{"formula": "ZrMo2O8", "case": "sheet", "xc": "PBEsol", "valence band maximum below the vacuum level [eV]": 8.8}
{"formula": "yttrium niobium oxide YNbO₄", "sg": "P2₁", "case": "(100) face, 10.2-Å-thick slab", "xc": "r²SCAN", "valence band maximum below the vacuum level [eV]": 7.1}
{"formula": "BeZnO2", "sg": "P3m1", "case": "(11-20) surface, 5.9 Å film", "xc": "HSE06@PBE", "valence band maximum below the vacuum level [eV]": 7.6}
{"formula": "ScSbSeTe2", "sg": "R3m", "case": "sheet, 1 layer", "xc": "LDA", "remark": "doubtful", "valence band maximum below the vacuum level [eV]": 4.5}
{"formula": "rock-salt ScN", "case": "(001) face, 20.3-Å-thick slab", "xc": "r²SCAN", "valence band maximum below the vacuum level [eV]": 3.7}
{"formula": "In5PAs4", "sg": "I-4m2", "case": "(100) surface, 4.3 Å film", "xc": "r²SCAN", "valence band maximum below the vacuum level [eV]": 5.3}
{"formula": "InGaAlP3", "sg": "P3m1", "case": "(11-20) surface, 7.9 Å film", "xc": "rSCAN", "valence band maximum below the vacuum level [eV]": 5.8}
{"formula": "rutile SnO2", "sg": "P42/mnm", "case": "(100) surface, 11.9 Å film", "xc": "PBE+D3", "valence band maximum below the vacuum level [eV]": 8.1, "experiment": "SnO2 (P42/mnm): ionisation energy 8.6 eV"}
{"formula": "CsKBr2", "sg": "P-3m1", "case": "(11-20) surface, 9.4 Å film", "xc": "vdW-DF2", "valence band maximum below the vacuum level [eV]": 5.7}
{"formula": "SnPb₃TeSSe₂", "case": "two-dimensional structure", "xc": "WC", "remark": "doubtful", "valence band maximum below the vacuum level [eV]": 4.4}
{"formula": "GaAl2P3", "sg": "P3m1", "case": "(11-20) surface, 5.8 Å film", "xc": "HSE06@PBE", "valence band maximum below the vacuum level [eV]": 6.1}
{"formula": "Sn4Se5S3", "sg": "Cm", "case": "sheet, 2 layers", "xc": "rVV10", "remark": "doubtful", "valence band maximum below the vacuum level [eV]": 6.1}
{"formula": "CuPt-ordered InGaSb₂", "sg": "R3m", "case": "(112̄0) face, 4.5-Å-thick slab", "xc": "PBEsol", "valence band maximum below the vacuum level [eV]": 4.8}
{"formula": "MoSSe", "sg": "Cm", "case": "two-dimensional structure, 2L", "xc": "r²SCAN+D3(BJ)", "remark": "doubtful", "valence band maximum below the vacuum level [eV]": 5.5}
{"formula": "SnSi₃C₄", "sg": "P3m1", "case": "(112̄0) face, 6.4-Å-thick slab", "xc": "HSE06", "valence band maximum below the vacuum level [eV]": 5.7}
{"formula": "LiAlS2", "sg": "P3m1", "case": "(11-20) surface, 11.3 Å film", "xc": "r²SCAN", "valence band maximum below the vacuum level [eV]": 6.3}
{"formula": "In2AsP", "sg": "P3m1", "case": "(11-20) surface, 8.4 Å film", "xc": "PBE0@PBE", "valence band maximum below the vacuum level [eV]": 5.9}
{"formula": "Al₂PSb", "sg": "R3m", "case": "(112̄0) face, 14.4-Å-thick slab", "xc": "r²SCAN+D3(BJ)", "valence band maximum below the vacuum level [eV]": 5.0}
{"formula": "GeS₂", "sg": "P4₂/nmc", "case": "two-dimensional structure, 2L", "xc": "PBE+D3(BJ)", "valence band maximum below the vacuum level [eV]": 5.6}
{"formula": "indium gallium arsenide InGaAs₂", "sg": "Pmn2₁", "case": "(100) face, 4.2-Å-thick slab", "xc": "LAK", "valence band maximum below the vacuum level [eV]": 5.4}
{"formula": "TiSi3C4", "sg": "P3m1", "case": "(11-20) surface, 7.8 Å film", "xc": "AM05", "valence band maximum below the vacuum level [eV]": 4.5}
{"formula": "Sb4SeTe5", "sg": "C2/m", "case": "sheet, 2 layers", "xc": "rev-vdW-DF2", "valence band maximum below the vacuum level [eV]": 5.0}
{"formula": "Al₅P₃As₂", "sg": "Imm2", "case": "(100) face, 7.9-Å-thick slab", "xc": "PBEsol", "valence band maximum below the vacuum level [eV]": 5.6}
{"formula": "Lu2O3", "case": "(0001) film, about 12 Å thick", "xc": "PBE", "valence band maximum below the vacuum level [eV]": 6.6}
{"formula": "aluminum nitride AlN", "case": "two-dimensional structure", "xc": "PBEsol", "valence band maximum below the vacuum level [eV]": 5.4}
{"formula": "zinc-blende GaP", "case": "(110) face, 5.8-Å-thick slab", "xc": "rSCAN", "valence band maximum below the vacuum level [eV]": 5.7, "experiment": "ionisation energy 6.01 eV ((110) face)"}
{"formula": "Pb₂SnSe₂Te", "sg": "I4/mmm", "case": "(110) face, 12.2-Å-thick slab", "xc": "HSE06", "remark": "doubtful: the step to a band edge, which was taken from another method's bands, may not hold here", "valence band maximum below the vacuum level [eV]": 4.0}
{"formula": "aluminum antimonide AlSb", "sg": "F4̄3m", "case": "(110) face, 6.5-Å-thick slab", "xc": "PBE", "valence band maximum below the vacuum level [eV]": 4.9, "experiment": "ionisation energy 5.22 eV (single crystal, (110) face, 2e+17 carriers per cm³, 300 K, p-type, photoemission threshold)"}
{"formula": "ZrO2", "case": "(100) film, about 7 Å thick", "xc": "HSEsol", "valence band maximum below the vacuum level [eV]": 7.0}
{"formula": "rubidium sulfide Rb₂S₃", "sg": "Cmc2₁", "case": "(100) face, 11.3-Å-thick slab", "xc": "PBE", "valence band maximum below the vacuum level [eV]": 4.4}
{"formula": "InGaSbAs", "sg": "R3m", "case": "(11-20) surface, 6.5 Å film", "xc": "PBEsol", "valence band maximum below the vacuum level [eV]": 4.8}
{"formula": "CdI2-type SnSe₂", "case": "two-dimensional structure, 3L", "xc": "LDA", "valence band maximum below the vacuum level [eV]": 6.0}